Computed values

PET-OMAD-S (machine-learned potential) gives CGe3Si4 in P-43m a ΔH_f of 0.16 eV atom⁻¹. SevenNet-l3i5 (machine-learned potential) predicts that MoNbW in I4mm has a ΔH_f of -0.11 eV atom⁻¹. DFT (PBEsol) gives Sc2GaN3 in I4/mmm (-4.5% uniaxial strain along [001], other dimensions held) (remark: doubtful: the gap is so narrow that the bands may be inverted) a CBM effective mass of 0.24 m_e. Measurements on unstrained VN (Fm-3m) find a resistivity of 85.9 μΩ cm. DFT (r2SCAN) gives vanadium mononitride in P-62m (using the TaN cell parameters) an intrinsic resistivity at 300 K of 53.1 uOhm cm. DFT (LDA) gives Ca3N4SrZn2 in Amm2 (remark: doubtful) an orientationally averaged effective hole mass (harmonic average) of 0.781 m_e. DFT (PBEsol) gives CsCl-type InRh in Pm-3m a D(E) averaged from about 0.2 eV below to about 0.2 eV above E_F of 0.551 states/eV per atom, a Fermi velocity averaged over the Fermi surface of 3.840 10⁵ m/s, a Drude plasma energy ħω_p averaged over directions of 5.002 eV and a ρ × λ (directional average) of 11.87 10⁻¹⁶ Ω m². PET-MAD-S 1.6 (machine-learned potential) predicts that GaInN3Sc in P3m1 has a compression modulus of 216 GPa. DFT (PBEsol) gives half-Heusler GeHfPt (biaxially strained by -1% in the (110) plane) a G_VRH of 66.96 GPa, an isotropic Young's modulus in the Voigt–Reuss–Hill (VRH) scheme of 177.9 GPa, a strain energy of 3.810 meV per atom, an average in-plane stress (σ_xx + σ_yy)/2 (tensile > 0) of -2.886 GPa and a VRH Poisson's ratio of 0.329. DFT (r2SCAN) gives strontium diboride in P6/mmm a ρ_calc of 4.327 g/cm^3, an average nearest-neighbor distance ⟨d_NN⟩ of 2.248 Å, an a of 3.309 Å, a cell parameter along the c axis of 4.422 Å and a ⟨d_NN⟩ (B site, 3-fold coordination) of 1.910 Å. PET-OMat-S (machine-learned potential) gives ordered Sc0.5In0.5N in P3m1 a lowest zone-center optical phonon frequency (negative if imaginary) of 77.35 cm-1. DFT (r2SCAN) predicts that rock-salt TiC in Fm-3m has a D(E) averaged from about 0.4 eV below to about 0.4 eV above E_F of 0.136 states/eV per atom. TASK predicts that sodium indate in R-3m has a CBM effective mass of 0.37 m_e. DFT (PBEsol) predicts that GaPPt5 in P4/mmm has an elastic stiffness coefficient c33 of 367.9 GPa, an elastic stiffness coefficient c44 of 69.09 GPa, a VRH Poisson's ratio of 0.359, an aggregate compressional wave velocity V_P of 4.510 km/s, a speed of sound (shear waves, polycrystal) of 2.117 km/s and a Debye temperature derived from elastic moduli of 288.5 K. Experimentally, ZrSiO4 (I41/amd) has a volume of 10.93 Å³/atom (diffraction). DFT (PBE) gives zirconium orthosilicate in I4_1/amd a volume of 11.2 A^3/atom. PET-MAD-S 1.6 (machine-learned potential) predicts that tetragonal lead titanium oxide (biaxially strained by -2.4% in the (001) plane) has a strain energy of 5.492 meV per atom and an average in-plane stress (σ_xx + σ_yy)/2 (tensile > 0) of -3.096 GPa. Experimentally, AlN (P63mc) at ambient pressure has a C44 of 118 GPa, a Poisson's ratio of 0.24 (ceramic, substrate material), a longitudinal speed of sound of 11350 m/s and a Debye temperature of 966 K (single crystal, from elastic constants, average of measured single-crystal elastic constants). Experimentally, AlN (wurtzite, P63mc) at ambient pressure has a C33 of 395 GPa and a transverse speed of sound of 6333 m/s. DFT (PBEsol) predicts that wurtzite AlN in P63mc (at 4 GPa) has an elastic stiffness coefficient c33 of 368.7 GPa, an elastic stiffness coefficient c44 of 113.1 GPa, a VRH Poisson's ratio of 0.266, an aggregate compressional wave velocity V_P of 10.67 km/s, a speed of sound (shear waves, polycrystal) of 6.025 km/s and a Debye temperature derived from elastic moduli of 918.4 K. SCAN predicts that antifluorite dilithium selenide (remark: without LO-TO splitting) has a highest optical phonon frequency at Γ of 346 cm-1. DFT (r2SCAN) predicts that TiSiO4 in F-43m has a ΔH_f of -3.13 eV atom⁻¹. Experimentally, NaBr (Fm-3m) at ambient pressure has a volume of 26.65 Å³/atom (305 K, diffraction). PET-OMAD-S (machine-learned potential) gives NaCl-type sodium bromide (at a pressure of 4 GPa) a volume of 22.8 A^3/atom. DFT (PBEsol) predicts that Mg2Se4Si in Fd-3m has a volume of 22.0 A^3/atom. DFT (r2SCAN) gives Al2LiRu in Fm-3m (using the LiRuGa2 cell parameters) a calculated energy band gap of 0.00 eV. In the lab, BaTiO3 (R3m) shows a volume of 12.84 Å³/atom (diffraction). PET-MAD-S 1.6 (machine-learned potential) predicts that rhombohedral barium titanium oxide in R3m has a volume of 13.0 A^3/atom. DFT (LDA) predicts that rock-salt NaCl (biaxially strained by +0.75% in the (001) plane) has a lowest zone-center optical phonon frequency (negative if imaginary) of 183.1 cm-1. DFT (PBEsol) gives Cs4ICl3 in Im-3m a calculated energy band gap of 4.49 eV.